Simulation summary

Q: What does PBEsol give for PdGaCl6 in P-1?
A: The D(E) averaged from about 0.2 eV below to about 0.2 eV above EF is 0.618 states/eV per atom.

Q: What does PBEsol give for ScIrPdB2 in I-4m2 (on the lattice of ScIrCoB2)?
A: The D(E) averaged from about 0.2 eV below to about 0.2 eV above EF is 0.297 states/eV per atom, the Voigt–Reuss–Hill shear modulus is 167.6 GPa, the Hill-averaged Young's modulus is 431.2 GPa, the second-order elastic constant C11 is 526.1 GPa, the second-order elastic constant C12 is 323.4 GPa and the second-order elastic constant C13 is 208.8 GPa.

Q: What does r²SCAN give for Cs2RuCl5Br in I4mm?
A: The D(E) averaged from about 0.2 eV below to about 0.2 eV above EF is 0.552 states/eV per atom, the spin polarisation in the vicinity of the Fermi level is -100 % and the maximum site-projected spin moment is 1.507 Bohr magnetons.

Q: What does r2SCAN-L give for Co3CuInSn in P3m1?
A: The D(E) averaged from about 0.2 eV below to about 0.2 eV above EF is 0.622 states/eV per atom.

Task: estimate the WC result for AlSb in R-3m.
Answer: D(E) averaged from about 0.2 eV below to about 0.2 eV above EF 0.533 states/eV per atom and avg. Fermi velocity vF 13.12 10⁵ m/s

Q: What does r²SCAN give for Hf2CuAs4 in P-4m2?
A: The D(E) averaged from about 0.2 eV below to about 0.2 eV above EF is 0.173 states/eV per atom.

Q: What does r2SCAN+SOC give for PdPtB in P2/m (under biaxial strain of +2.25% in the (001) plane)?
A: The D(E) averaged from about 0.2 eV below to about 0.2 eV above EF is 0.283 states/eV per atom.

Task: estimate the r²SCAN result for BaLaRu2O6 in P4/mmm.
Answer: D(E) averaged from about 0.2 eV below to about 0.2 eV above EF 0.391 states/eV per atom, spin polarisation in the vicinity of the Fermi level -86.57 % and maximum site-projected spin moment 1.130 Bohr magnetons

Q: What does vdW-DF-cx give for LaV2Si2C in P4/mmm?
A: The D(E) averaged from about 0.2 eV below to about 0.2 eV above EF is 0.621 states/eV per atom.

Task: estimate the PBEsol result for Zr4WN5 in R-3m.
Answer: D(E) averaged from about 0.2 eV below to about 0.2 eV above EF 0.386 states/eV per atom

Task: estimate the HSE06 result for TiAl2 in Cmcm.
Answer: D(E) averaged from about 0.2 eV below to about 0.2 eV above EF 0.444 states/eV per atom

Task: estimate the v2-sregTM result for HfZr2N in Cmc2_1 ((010)-plane biaxial strain: -4.5%, cell clamped out of plane).
Answer: D(E) averaged from about 0.2 eV below to about 0.2 eV above EF 0.638 states/eV per atom

Task: estimate the r²SCAN result for Sr2TaZrO6 in R-3.
Answer: D(E) averaged from about 0.2 eV below to about 0.2 eV above EF 0.213 states/eV per atom

Q: What does r²SCAN give for MoFe8 in I4/mmm (remark: doubtful)?
A: The D(E) averaged from about 0.2 eV below to about 0.2 eV above EF is 1.040 states/eV per atom, the spin polarisation in the vicinity of the Fermi level is -61.76 % and the maximum site-projected spin moment is 2.353 Bohr magnetons.

Q: What does PBEsol give for Fe6InSi in R-3m (in the unit cell of Fe6AlSi)?
A: The D(E) averaged from about 0.2 eV below to about 0.2 eV above EF is 0.943 states/eV per atom, the spin polarisation in the vicinity of the Fermi level is 2.18 % and the maximum site-projected spin moment is 2.340 Bohr magnetons.

Task: estimate the PBEsol result for MnRu2Sb in Fm-3m.
Answer: D(E) averaged from about 0.2 eV below to about 0.2 eV above EF 0.652 states/eV per atom, avg. Fermi velocity vF 2.788 10⁵ m/s, spin polarisation in the vicinity of the Fermi level 95.26 %, maximum site-projected spin moment 3.429 Bohr magnetons, E_MCA (positive: easy axis, negative: easy plane) 0.000 meV atom⁻¹ and magnetocrystalline anisotropy energy per unit volume (positive values favor an easy axis) 0.000 MJ/m³
When it is measured, the ordered moment is 4.4 μB (for Mn, neutron diffraction).

Task: estimate the LDA result for SrRu2Ga5 in Immm.
Answer: D(E) averaged from about 0.2 eV below to about 0.2 eV above EF 0.495 states/eV per atom

Q: What does HISS give for La3Ni2N3P2 in I4/mmm?
A: The D(E) averaged from about 0.2 eV below to about 0.2 eV above EF is 0.220 states/eV per atom.

Q: What does PBEsol give for Be2Hf in P6/mmm (uniaxially strained by +2.25% along [11-20])?
A: The D(E) averaged from about 0.2 eV below to about 0.2 eV above EF is 0.554 states/eV per atom, the avg. Fermi velocity vF is 4.746 10⁵ m/s, the elastic strain energy is 4.515 meV atom⁻¹ and the uniaxial tensile stress (negative in compression) is 4.995 GPa.

Task: estimate the r²SCAN result for Au2PBi in I-42d.
Answer: D(E) averaged from about 0.2 eV below to about 0.2 eV above EF 0.472 states/eV per atom

Q: What does WC give for SrNbPS2 in P4/mmm?
A: The D(E) averaged from about 0.2 eV below to about 0.2 eV above EF is 0.352 states/eV per atom.

Q: What does rev-vdW-DF2 give for I in I4/mmm?
A: The D(E) averaged from about 0.2 eV below to about 0.2 eV above EF is 0.515 states/eV per atom and the avg. Fermi velocity vF is 12.07 10⁵ m/s.

Task: estimate the SCAN result for bcc Sn (at 4.5 GPa).
Answer: D(E) averaged from about 0.2 eV below to about 0.2 eV above EF 0.507 states/eV per atom and avg. Fermi velocity vF 16.54 10⁵ m/s

Task: estimate the rVV10 result for HgSnS2 in Amm2.
Answer: D(E) averaged from about 0.2 eV below to about 0.2 eV above EF 0.406 states/eV per atom and avg. Fermi velocity vF 6.612 10⁵ m/s